{"compound": "Ga2Se2Te", "space_group": "No. 160", "method": "rev-vdW-DF2", "volume [Å³ per atom]": 24.2, "measured": "Ga2Se2Te (I41md): volume = 28.26 Å³/atom (diffraction)"}
{"compound": "Eu4MgSi2N6", "space_group": "Fddd", "method": "PBE+U", "lattice constant a [Å]": 7.759, "lattice constant b [Å]": 10.50, "lattice constant c [Å]": 19.76}
{"compound": "PbH2GeO4", "space_group": "No. 122", "system": "at a pressure of 6 GPa", "method": "PET-OMAD-S (machine-learned potential)", "volume [Å³ per atom]": 10.9}
{"compound": "rhombohedral BaTiO3", "space_group": "R3m", "method": "GW (G0W0@PBE)", "calculated band gap [eV]": 3.93, "measured": "BaTiO3 (P4mm): band gap = 3.3 eV (n-type)"}
{"compound": "Zn5Se2Te3", "space_group": "No. 8", "method": "PET-OMAD-S (machine-learned potential)", "bulk modulus [GPa]": 53}
{"compound": "CsCl-type RhMg", "method": "PBEsol", "bulk modulus [GPa]": 129}
{"compound": "YScIn2N4", "space_group": "No. 166", "method": "PBEsol", "remark": "doubtful", "mean electron mass [electron masses]": 0.20}
{"compound": "Mg2SnTiO6", "space_group": "No. 25", "method": "LDA", "mean electron mass [electron masses]": 0.45}
{"compound": "Hf3TaN4", "space_group": "No. 166", "method": "PBE", "volume [Å³ per atom]": 11.5}
{"compound": "chalcopyrite AgInS2", "space_group": "No. 122", "method": "LDA", "energy of formation [eV per atom]": -0.55}
{"compound": "CdZnO2", "space_group": "No. 115", "system": "(001) biaxial strain, ε = -1.2%", "method": "LDA+U", "remark": "doubtful: the gap is so narrow that the bands may be crossed or inverted", "calculated smallest direct gap [eV]": 0.024}
{"compound": "NiPt", "space_group": "No. 221", "method": "SevenNet-0 (machine-learned potential)", "energy relative to the CuPt type structure [meV/atom]": -27.34}
{"compound": "Cd2SSe", "space_group": "No. 123", "system": "relaxed from a Pmm2 structure", "method": "PBEsol", "density [g/cm³]": 6.607, "mean distance to the nearest neighbour [Å]": 2.763, "lattice constant a [Å]": 3.907, "lattice constant c [Å]": 5.529, "shortest distance from Cd to another atom [Å]": 2.763}
{"compound": "monoclinic InSe", "space_group": "C2/m", "method": "GW (G0W0@PBE)", "calculated band gap [eV]": 1.57, "measured": "InSe (R3m): band gap = 1.26 eV (300 K, Photoluminescence)"}
{"compound": "CoPt4Pd3Si8", "space_group": "No. 6", "system": "uniaxial strain ∥ [100]: +1.2%", "method": "r2SCAN", "density of states within about 0.4 eV of the Fermi level [states/eV per atom]": 0.242, "energy relative to the unstrained cell [meV/atom]": 1.307, "uniaxial stress, positive in tension [GPa]": 2.344}
{"compound": "KTl2NiF6", "space_group": "No. 12", "method": "PBE+U", "largest spin moment on one atom [μB]": 2.330}
{"compound": "Pb2CaWO6", "space_group": "No. 225", "method": "PBEsol", "calculated band gap [eV]": 2.32}
{"compound": "H2TeO4", "space_group": "No. 19", "system": "(001) biaxial strain, ε = -0.75%", "method": "r²SCAN+D3(BJ)", "mean electron mass [electron masses]": 0.56}
{"compound": "rorisite (CaFCl)", "space_group": "P4/nmm", "method": "PBE", "remark": "doubtful", "hole mass (harmonic mean over directions) [m_e]": 5.711}
{"compound": "CoAl3", "space_group": "No. 136", "system": "same cell size and shape as CoGa3", "method": "PBE", "density of states within about 0.4 eV of the Fermi level [states/eV per atom]": 0.352}
{"compound": "Pb2HfSnO6", "space_group": "No. 25", "system": "uniaxial strain ∥ [100]: +0.8%", "method": "PBEsol", "volume [Å³ per atom]": 13.9}
{"compound": "Pb2ZnSe3", "space_group": "No. 164", "system": "same cell size and shape as Pb2CdSe3", "method": "PBE", "elastic constant C11 [GPa]": 28.66, "elastic constant C12 [GPa]": 61.06, "elastic constant C13 [GPa]": 27.92, "elastic constant C33 [GPa]": 68.27, "elastic constant C44 [GPa]": 3.31}
{"compound": "Cs2Se", "space_group": "No. 62", "system": "input space group Pnma, No. 62", "method": "SevenNet-0 (machine-learned potential)", "energy relative to the Fdd2 structure [meV/atom]": -61.58}
{"compound": "GaP", "method": "PBE0", "calculated band gap [eV]": 2.96, "measured": "band gap = 2.24 eV (300 K)"}